PbAg2Se2 [No. 164] | r2SCAN | theoretical band gap 0.62 eV
monoclinic BaCO3 [No. 11] | PET-OMAD-S (machine-learned potential) | mean atomic volume 15.5 Å^3/atom [measured: BaCO3 (Pnma): volume = 15.19 Å³/atom (diffraction)]
Hg2ZnSeTe2 [No. 44], external pressure of 3 GPa | r2SCAN+rVV10+SOC (remark: doubtful: the gap is so narrow that the bands may be crossed or inverted) | theoretical band gap 0.02 eV
L12 NbRh3 | MS0 | near-Fermi-level density of states (DOS, window half-width ≈ 0.2 eV) 0.429 states/eV per atom | mean carrier speed at the Fermi energy 5.873 10⁵ m/s